rMS-RPBEl predicts that the (11-20) surface of BaPtAl2 (space group R3m) (10.9 Å film) has a work function of 2.8 eV.

r²SCAN predicts that a (101)-oriented slab of CaCl<sub>2</sub> (about 14 Å thick, with fluorine in place of the outermost chlorine) has an ionization potential of 6.2 eV.

GGA-PBEsol predicts that a FeRhCu<sub>2</sub>(100) slab (space group No. 119) (5.5 Å thick film) has a surface energy σ of 2.3 J/m².

MACE-MPA-0 (machine-learned potential) predicts that a Pd<sub>2</sub>Ni<sub>3</sub>(10-11) slab (space group No. 166) (9.0 Å thick film) has a surface energy σ of 1.9 J/m².

GW (G₀W₀@r2SCAN) predicts that Zn<sub>2</sub>Ti<sub>3</sub>O<sub>8</sub> (space group No. 12) has a calculated widest gap in the density of states around E<sub>F</sub> of 4.160 eV and a calculated energy gap between occupied and unoccupied states of 4.160 eV.

GGA-PBEsol predicts that Al<sub>5</sub>NP<sub>3</sub>As (space group No. 44) has a calculated bandgap energy of 1.1 eV.

r2SCAN+rVV10 predicts that a neutral In vacancy (site 1 of 3) in In3Ga5P6As2 (space group R3m) (48-atom cell, from the pure elements) has a formation energy of 3.8 eV.

vdW-DF-cx gives a neutral boron self-interstitial in Al<sub>3</sub>B<sub>5</sub>N<sub>5</sub>P<sub>3</sub> (space group No. 8) (cell size N<sub>atoms</sub> = 32) (remark: doubtful) a total spin moment m<sub>s</sub> of the cell of 0.188 μB and a max. atomic spin moment m<sub>s</sub> of 0.041 μB.

r2SCAN+SOC predicts that Ta substituting for Nb in Nb2Pt9Au (space group P4/mmm) (1 in 8) has an electronic DOS in a window of about ±0.4 eV centered on the Fermi energy of 0.470 states/eV per atom.

r2SCAN+D3(BJ) gives the (100) surface of VAlO3 (space group P21/m) (19.6 Å film) (remark: not the ground state) a max. atomic spin moment m<sub>s</sub> of 1.689 μB.

MS0 predicts that Ag<sub>4</sub>InBi (space group No. 216) has a calculated energy gap between occupied and unoccupied states of 0.000 eV.

HSE gives a cobalt-for-ruthenium substitution in RuIr<sub>3</sub> (space group No. 139) (sublattice concentration 1/8) (remark: doubtful) a total spin moment m<sub>s</sub> of the cell of 2.993 μB.

r²SCAN gives a neutral platinum vacancy in ZrTa<sub>2</sub>Pt<sub>2</sub>Se<sub>10</sub> (space group No. 164) (cell size N<sub>atoms</sub> = 45) an electronic DOS in a window of about ±0.4 eV centered on the Fermi energy of 0.334 states/eV per atom.

BLYP gives In<sub>3</sub>Ga<sub>3</sub>N<sub>5</sub>As (space group No. 8) an electronic DOS in a window of about ±0.4 eV centered on the Fermi energy of 0.077 states/eV per atom.

HSE predicts that Ca<sub>2</sub>Pt<sub>3</sub>InGa<sub>4</sub> (space group No. 115) has an electronic DOS in a window of about ±0.4 eV centered on the Fermi energy of 0.376 states/eV per atom.

GGA-PBEsol gives a neutral silver vacancy in Ca<sub>2</sub>AgGa<sub>5</sub> (space group No. 11) (cell size N<sub>atoms</sub> = 32) a mean radial shift ⟨Δr⟩ of the defect's first neighbours (negative if inward) of -0.184 Å and a largest displacement magnitude among host-lattice atoms of 0.301 Å.

LDA predicts that Pb substituting for Ga (site 1 of 3) in GaAlAs2 (space group P3m1) (1 in 12) (remark: doubtful) has a total spin moment m<sub>s</sub> of the cell of 0.348 μB and a max. atomic spin moment m<sub>s</sub> of 0.055 μB.

HSE12s predicts that a ScZrTi<sub>2</sub>P<sub>2</sub>(100) slab (space group No. 107) (5.5 Å thick film) has an electronic DOS in a window of about ±0.2 eV centered on the Fermi energy of 0.829 states/eV per atom.

HSE12s+SOC predicts that an In<sub>2</sub>Sn<sub>7</sub>(10-11) slab (space group No. 162) (8.5 Å thick film) has an electronic DOS in a window of about ±0.2 eV centered on the Fermi energy of 0.463 states/eV per atom.

SevenNet-0 (machine-learned potential) gives Ta<sub>2</sub>Ni<sub>2</sub>GeSi (space group No. 26) a G<sub>VRH</sub> of 46.13 GPa, a Young's modulus (Voigt–Reuss–Hill average) of 128.1 GPa, a VRH Poisson's ratio of 0.389, a longitudinal wave velocity of the polycrystalline aggregate of 4.692 km s⁻¹, a speed of sound (shear waves, polycrystal) of 2.002 km s⁻¹ and an elastic-constant Debye temperature T<sub>D</sub> of 279.9 K.

rigid-ion Morse (force field) gives 1T-Li<sub>2</sub>NiO<sub>2</sub> an atomic volume of 9 Å³/atom. In the lab, Li2NiO2 (Immm) shows a volume of 9.39 Å³/atom (diffraction).

GGA-PBEsol predicts that MgV<sub>2</sub>Pd<sub>9</sub> (space group No. 123) has an electronic DOS in a window of about ±0.4 eV centered on the Fermi energy of 0.891 states/eV per atom, a spin polarisation near the Fermi level of 20.54 % and a max. atomic spin moment m<sub>s</sub> of 0.313 μB.

PBEsol+U gives AgCoF4 (space group Cmmm) (remark: not the ground state) a magnetic moment of 0.7 μB/atom.

HSE03 predicts that a LaIrZn(100) slab (space group No. 62) (10.6 Å thick film) has a work function of 4.0 eV.